{"formula": "InAlO3", "sg": "P63/mmc", "xc": "GGA-PBE", "calculated E_gap [eV]": 2.38}
{"formula": "K2TiCl6", "sg": "P21/c", "xc": "MACE-MPA-0 (machine-learned potential)", "formation enthalpy [eV/atom]": -1.92, "expt.": "K2TiCl6 (Fm-3m): formation enthalpy -1747 kJ/mol"}
{"formula": "α-NaVO3", "sg": "C2/c", "case": "+1% biaxial strain in the (100) plane", "xc": "SevenNet-0 (machine-learned potential)", "volume [Å³ per atom]": 15.2, "expt.": "unstrained NaVO3 (Cc): volume 13.74 Å³/atom (diffraction)"}
{"formula": "Mg3ZnSi2O8", "sg": "Pmc21", "xc": "rigid-ion Morse (force field)", "volume [Å³ per atom]": 10.5}
{"formula": "TaMoCSi", "sg": "R3m", "xc": "LDA", "calculated E_gap [eV]": 0.00}
{"formula": "Ga2AlN3", "sg": "P3m1", "case": "+1.5% equibiaxial strain in (0001)", "xc": "PET-OMat-S+D3(BJ) (machine-learned potential)", "volume [Å³ per atom]": 11.4}
{"formula": "Ga2AlAs3", "sg": "Cm", "xc": "PET-OMat-S (machine-learned potential)", "bulk modulus B [GPa]": 62}
{"formula": "Nb2Ir3Co3", "sg": "P-4m2", "xc": "MACE-MPA-0 (machine-learned potential)", "minimum optical phonon frequency ω_min at the Γ point (imaginary modes negative) [cm^-1]": 104.3}